r2SCAN predicts that orthorhombic HfNb₅Ti₄Si₆ (space group Amm2) has a DOS near E_F (about ±0.4 eV) of 0.675 states/eV per atom.
LDA gives orthorhombic ordered NbW₀.₅Mo₀.₅S₄ (space group Pmm2) (remark: doubtful: it includes the strain energy of another functional's geometry) a formation energy per atom of -1.14 eV atom⁻¹.
SevenNet-0 (machine-learned potential) gives monoclinic CoNiGeSi (space group P2₁/m) (-4.5% biaxial strain in the (001) plane, other dimensions held) a strain-induced change in total energy of 70.63 meV per atom and a ⟨σ_∥⟩ (tension positive) of -23.17 GPa.
MEAM (force field) gives monoclinic FeCoNi₂ (space group Cm) (+1% biaxial strain in the (001) plane) an atomic volume of 11.4 Å³ per atom.
PET-OMat-S (machine-learned potential) predicts that orthorhombic Ti₃MoSi₄ (space group Pmmm) (-2.25% biaxial strain in the (010) plane, other dimensions held) has a lowest optical-branch frequency at the BZ center (negative for an imaginary mode) of -33.66 1/cm.
LDA gives monoclinic Ni₃Cu₃Sn₂ (space group Pm) (at 10 GPa) a DOS near E_F (about ±0.2 eV) of 0.448 states/eV per atom.
PBE gives B2 AuZn (space group Pm-3m) (remark: without LO-TO splitting) a maximum zone-center phonon frequency (no LO-TO splitting) of 128 1/cm.
GFN1-xTB (tight binding) predicts that trigonal ordered Si₀.₅Ge₀.₅ (space group P3m1) has a bulk elastic modulus of 78 GPa.
PBEsol predicts that tetragonal ordered Sc₀.₅Al₀.₅N (space group P4/mmm) (-1.6% biaxial strain in the (110) plane) has an orientationally averaged effective hole mass (harmonic average) of 0.256 m0, a strain-induced change in total energy of 8.155 meV per atom and a ⟨σ_∥⟩ (tension positive) of -8.337 GPa.
SevenNet-l3i5 (machine-learned potential) predicts that cubic perovskite lead metastannate has an atomic volume of 14.0 Å³ per atom. When PbSnO3 (Fd-3m) is measured, the volume is 15.39 Å³/atom (diffraction).
PET-OMat-S (machine-learned potential) gives orthorhombic HfNiSi₂ (space group Pmma) a G_H of 66.21 GPa, a Hill Young's modulus E_H of 170.7 GPa, a ν_H of 0.289, an isotropic aggregate V_P of 5.241 km/s, an isotropic aggregate V_S of 2.856 km/s and a Debye temperature from elastic constants of 384.6 K.
PBEsol predicts that rhombohedral Fe₃TeO₆ (space group R3) has a D_calc of 5.953 g/cm3, an average distance from each atom to its closest neighbor of 1.994 Å, a lattice parameter a of 5.229 Å, a lattice parameter c of 13.82 Å and an average of the 6 shortest interatomic distances from the Fe site of 2.063 Å.
PBEsol predicts that alpha-GeTe (space group R3m) has a lattice parameter a of 4.160 Å, a lattice parameter c of 10.46 Å, a D_calc of 6.365 g/cm3 and an average distance from each atom to its closest neighbor of 2.832 Å. Measurements on it find a = 4.165, c = 10.67 Å (rhombohedral distorted rocksalt, 309 K, hexagonal setting, neutron powder diffraction) and a density of 6.14 g/cm³.
PET-MAD-S 1.6 (machine-learned potential) gives hexagonal Hf₃Ru₃As₂P (space group P-6) (-3% biaxial strain in the (11-20) plane) an atomic volume of 15.2 Å³ per atom.
PBEsol gives tetragonal Co₂Mn (space group I4/mcm) a net magnetic moment μ of 0.85 μ_B/atom.
HSE06@PBE predicts that a 2D sheet of ordered InTe₀.₂₅Se₀.₂₅S₀.₅ has a calculated smallest direct gap of 2.033 eV.
HSE06@PBE gives trigonal ordered Cd₀.₅Zn₀.₅S (space group P3m1) a calculated electronic band gap of 2.27 eV.
AM05 predicts that rhombohedral Na₂NbSbO₆ (space group R-3) has an orientationally averaged effective hole mass (harmonic average) of 2.598 m0.
PBEsol gives a 2D sheet of ordered Hf₀.₅Zr₀.₅Se₁.₅Te₀.₅ (-0.5% biaxial strain in its plane) an average distance from each atom to its closest neighbor of 2.684 Å, a geometric thickness (center to center of the outermost atoms) of 3.433 Å, a d_min(Hf–first shell) of 2.629 Å and a d_max from Hf to its first coordination shell of 2.883 Å.
LDA gives monoclinic CoCdSb₂S₂ (space group Pm) (-3% biaxial strain in the (001) plane) a d_max from Cd to its first coordination shell of 2.860 Å and a strain along the (001) plane normal of 2.611 %.
PBE predicts that monoclinic GeSiCSn (space group Cm) (-1.5% biaxial strain in the (001) plane) has an atomic volume of 18.4 Å³ per atom.
PBE gives trigonal Sc₂AlN₃ (space group P-3m1) a Debye temperature from elastic constants of 884.2 K.
PW91 predicts that tetragonal Pt₃Zn₂Al (space group P4/mmm) (remark: doubtful: the k-mesh, or the interpolation on it, may be too coarse) has a DOS near E_F (about ±0.2 eV) of 0.235 states/eV per atom.
rev-vdW-DF2 predicts that monoclinic ordered GeS₀.₂₅Se₀.₅Te₀.₂₅ (space group Pm) (+3.6% uniaxial strain along [100], other dimensions held) has an average distance from each atom to its closest neighbor of 2.564 Å, a d_min(Ge–first shell) of 2.418 Å and a d_max from Ge to its first coordination shell of 2.618 Å.
HSE06@PBE predicts that HfC (space group P63mc) has a calculated electronic band gap of 1.28 eV.
PBEsol predicts that MgZrBi2 (space group R-3m) (+1% uniaxial strain along [0001]) has a lattice parameter a of 4.115 Å, a lattice parameter c of 21.99 Å, a D_calc of 8.243 g/cm3, an average distance from each atom to its closest neighbor of 2.995 Å, a d_min(Mg–first shell) of 3.010 Å and a d_max from Mg to its first coordination shell of 3.010 Å.
LDA gives monoclinic HfSnSe₂Te₂ (space group Pm) a calculated electronic band gap of 0.00 eV.
GFN1-xTB (tight binding) gives monoclinic ordered W₀.₅Mo₀.₅S₀.₂₅Se₁.₇₅ (space group Cm) (-1.5% biaxial strain in the (100) plane) an orientationally averaged effective hole mass (harmonic average) of 0.822 m0, a strain-induced change in total energy of 4.949 meV per atom and a ⟨σ_∥⟩ (tension positive) of -2.829 GPa.
PBE gives HfCo3B2 (space group P6/mmm) a D_calc of 10.21 g/cm3, an average distance from each atom to its closest neighbor of 2.184 Å, a lattice parameter a of 4.809 Å, a lattice parameter c of 3.060 Å and an average of the 20 shortest interatomic distances from the Hf site of 2.849 Å. In the lab, it shows a = 4.84, c = 3.036 Å (diffraction).
PET-OMat-S (machine-learned potential) predicts that tetragonal InBN₂ (space group P-4m2) has a single-crystal elastic constant C44 of 110.7 GPa, a ν_H of 0.275, an isotropic aggregate V_P of 7.358 km/s, an isotropic aggregate V_S of 4.097 km/s and a Debye temperature from elastic constants of 626.3 K.
PBE predicts that monoclinic zinc metavanadate (space group C2) (+2.4% biaxial strain in the (001) plane, other dimensions held) (remark: doubtful: this method may have relaxed the cell to another structure than the given one) has a calculated smallest direct gap of 2.466 eV. As measured, unstrained ZnV2O6 (C2/m) has a smallest direct gap of 2.6 eV (powder, diffuse reflectance).
r2SCAN predicts that In2GaAlO6 (space group R3) (at 10 GPa) has an atomic volume of 10.1 Å³ per atom.